Calculations on a neutral S monovacancy (V_S) in TaWS2Se2 [P-6m2] (supercell of 24 atoms) with GGA-PBEsol yield a D(E) averaged from about 0.4 eV below to about 0.4 eV above EF of 0.450 states/eV per atom. Calculations on rocksalt indium(III) nitride (001) (11.8-Å-thick slab) with PET-OMat-S (machine-learned potential) yield a surface formation energy of 0.67 J m⁻². Calculations on B19 MoPt with MACE-MPA-0 (machine-learned potential) yield a mean atomic volume of 15.2 A^3/atom. With GGA-PBEsol, we obtain for Rb2KScH6 [Fm-3m] a directional harmonic mean hole mass ⟨1/mh*⟩⁻¹ of 1.560 mₑ. Calculations on the (110) surface of WMo3 [Cmme] (6.5 Å film) with EAM (force field) yield a surface formation energy of 2.65 J m⁻². Calculations on the (010) surface of Ge3Si6C [Cm] (3.8 Å film) with PET-OMat-S (machine-learned potential) yield a surface formation energy of 0.99 J m⁻². Calculations on the (0001) surface of K3Sb [P63/mmc] (10.7 Å film) with GGA-PBEsol yield an E_vac − E_CBM of 1.84 eV. When K3Sb (hexagonal, P63/mmc) is measured, the electron affinity is 1.6 eV (n-type). Calculations on Li4Mg (100) [C2/m] (6.8-Å-thick slab) with MEAM (force field) yield a surface formation energy of 0.42 J m⁻². With r²SCAN+D4, we obtain for neutral Al on the P site (Al_P) (next to 1 B) in Al6GaBP8 [I-4m2] (supercell of 32 atoms) (remark: doubtful: the moment doesn't fit the electron count, so bands are partly filled on this k-mesh) a net spin magnetic moment per cell of 0.667 Bohr magnetons and a highest spin moment of any atom of 0.057 Bohr magnetons. With GGA-PBEsol, we obtain for RbTiPBr2 (11-20) [P-6m2] (8.4-Å-thick slab) a surface formation energy of -0.09 J m⁻². Calculations on cubic perovskite potassium manganese trifluoride with HSE (remark: not the ground state) yield a calculated largest energy gap near the Fermi level of 3.894 eV, a calculated gap between the highest occupied and lowest unoccupied levels of 3.894 eV and a highest spin moment of any atom of 4.659 Bohr magnetons. Experimentally, KMnF3 (Pm-3m) has an ordered moment of 5 μB (perovskite, for Mn). With GGA-PBEsol, we obtain for NiCuAl (11-20) [P3m1] (5.3-Å-thick slab) a D(E) averaged from about 0.2 eV below to about 0.2 eV above EF of 0.588 states/eV per atom. With GGA-PBE, we obtain for Ga3PAs2 [P3m1] a calculated largest energy gap near the Fermi level of 0.862 eV and a calculated gap between the highest occupied and lowest unoccupied levels of 0.862 eV. Calculations on a 2D sheet of W2Se3Te [P21/m] (2 monolayers) with DFT-LDA yield a calculated energy band gap of 1.02 eV. Calculations on sphalerite-type cadmium(II) selenide with GGA-PBEsol yield a mean atomic volume of 28.0 A^3/atom. When CdSe (P63mc) is measured, the volume is 28.05 Å³/atom (diffraction). Calculations on In3GaC6N12 [R3] with GGA-PBEsol yield a mean electronic dielectric constant ε∞ of 4.284, a static refractive index n(0) averaged over directions of 2.070 and a birefringence (ne − no) of 0.665. With PW91+U, we obtain for MnZnSe2 [R3m] (remark: not the ground state) a calculated largest energy gap near the Fermi level of 0.940 eV and a calculated gap between the highest occupied and lowest unoccupied levels of 0.940 eV. Calculations on the (110) surface of MgO [F-43m] (8.0 Å film) with HSE06@PBE yield an E_vac − E_CBM of 2.30 eV. Experimentally, MgO (Fm-3m) has an electron affinity of 1 eV. With r²SCAN, we obtain for a neutral N monovacancy (V_N) (site 4 of 4) in Ti3Nb2CN4 [Cm] (supercell of 30 atoms) a D(E) averaged from about 0.4 eV below to about 0.4 eV above EF of 0.386 states/eV per atom. Calculations on TiVSi4 [P2/c] with DFT-LDA yield a unit-cell parameter a of 5.790 Å, a length of lattice vector b of 4.629 Å, a length of lattice vector c of 5.771 Å, a mass per unit volume of 4.538 g/cm^3, a mean nearest-neighbour distance of 2.459 Å and a β angle of the conventional unit cell of 92.41 degrees. Calculations on the (001) surface of Ta2Mo [Fmmm] (6.8 Å film) with PW91 yield a work function Φ of 4.72 eV. Calculations on the (100) surface of Si2CGe [P-4m2] (8.7 Å film) with PBE+D3(BJ) yield a D(E) averaged from about 0.2 eV below to about 0.2 eV above EF of 0.199 states/eV per atom. Calculations on GeSi5 [Imm2] with PET-OMAD-S (machine-learned potential) yield a mean atomic volume of 20.4 A^3/atom. Calculations on a Si substitutional on Sb (Si_Sb) in half-Heusler ScNiSb (substituted fraction x = 1/8) with GGA-PBE yield a unit-cell parameter a of 6.081 Å, an average bond length at the dopant site (4 nearest neighbors) of 2.553 Å and a relative change in mean atomic volume of -1.703 %. With PBE+D3(BJ), we obtain for a Nb substitutional on W (Nb_W) in tungsten disulphide (WS2) [P63/mmc] (substituted fraction x = 1/8) a unit-cell parameter a of 3.178 Å, a length of lattice vector c of 11.98 Å, an average bond length at the dopant site (6 nearest neighbors) of 2.435 Å and a relative change in mean atomic volume of 0.320 %. Calculations on Ru2PtNi2Al5 (110) [P4/mmm] (4.3-Å-thick slab) with r²SCAN+rVV10 (remark: doubtful) yield a D(E) averaged from about 0.2 eV below to about 0.2 eV above EF of 0.614 states/eV per atom. Calculations on SnSi4 [Cm] with HSE06@PBE yield a calculated largest energy gap near the Fermi level of 0.881 eV and a calculated gap between the highest occupied and lowest unoccupied levels of 0.881 eV. With RPBE, we obtain for Mn3Sn [P63/mmc] a calculated energy band gap of 0.00 eV. With HSE06@PBE, we obtain for gamma-tellurium(IV) oxide (001) [P212121] (13.2-Å-thick slab) a VBM depth below vacuum of 7.82 eV. With GGA-PBE, we obtain for a neutral O monovacancy (V_O) (next to 2 Ti) in tetragonal barium titanium oxide [P4mm] (30-atom cell, chemical potentials of the pure elements) an E_f of 5.39 eV. Calculations on Ti2Mo2CN (100) [I-4m2] (6.3-Å-thick slab) with GGA-PBEsol yield a mean nearest-neighbour distance of 2.003 Å, a separation of the film's two opposite outermost atomic planes of 4.584 Å and a minimum nearest-neighbour distance of 1.963 Å. Calculations on β-AuSe [C2/m] with PBE+D3 yield a D(E) averaged from about 0.4 eV below to about 0.4 eV above EF of 0.188 states/eV per atom.